Computed values

trigonal Al2As2GaP (No. 156) ((0001)-plane biaxial strain: +1%) was studied in WC, where its mean atomic volume equals 22.4 Å^3/atom. Within DFT-PBEsol, tetragonal BrClLi6O2 (No. 123) ((001)-plane biaxial strain: +2%) is found to have a mean atomic volume of 12.1 Å^3/atom. orthorhombic Bi3In3SbTl (No. 38) was studied in MACE-MPA-0 (machine-learned potential), where its mean atomic volume equals 31.0 Å^3/atom. orthorhombic NiSn4 (No. 68) was studied in DFT-PBE, where its mean atomic volume equals 23.5 Å^3/atom. tetragonal AsCdPt5 (No. 123) was studied in DFT-PBE, where its mean atomic volume equals 16.8 Å^3/atom. 4H-CSi (initial space group P63mc, form 1) was studied in DFT-PBE, where its mean atomic volume equals 10.5 Å^3/atom. Experiment gives CSi (24-layer polytype, R3m) a volume of 10.37 Å³/atom (diffraction). trigonal InS3Zr2 (No. 164) ((10-10)-plane biaxial strain: -0.8%) was studied in PET-OMAD-S (machine-learned potential), where its mean atomic volume equals 20.1 Å^3/atom. Within PBE+U, RbNa2Mn2F7 (I4/mmm) is found to have a mean atomic volume of 15.5 Å^3/atom. TaNbAl6 (C2/m) (+0.8% uniaxial strain along [001]) was studied in DFT-PBEsol, where its mean atomic volume equals 15.7 Å^3/atom. Within PET-OMat-S (machine-learned potential), Li2MnFeO4 (P2) (-0.5% biaxial strain in the (001) plane) is found to have a mean atomic volume of 9.4 Å^3/atom. Within DFT-PBEsol, monoclinic Hg3S3Se2Zn2 (No. 8) is found to have a mean atomic volume of 24.0 Å^3/atom. GeSi7C8 (P3m1) was studied in PET-OMAD-S (machine-learned potential), where its mean atomic volume equals 10.5 Å^3/atom. Within vdW-DF, TiNbO4 (I-4m2) (+2.4% biaxial strain in the (001) plane) is found to have a mean atomic volume of 13.0 Å^3/atom. tetragonal EuPd2Sn2 (No. 129) ((100)-plane biaxial strain: -0.75%) was studied in PET-OMat-S (machine-learned potential), where its mean atomic volume equals 23.2 Å^3/atom. Within r2SCAN+D3(BJ), monoclinic ClSeZn (No. 11) is found to have a mean atomic volume of 21.6 Å^3/atom. Within DFT-PBEsol, MnHgSSe (P3m1) (at 1 GPa) is found to have a mean atomic volume of 24.5 Å^3/atom.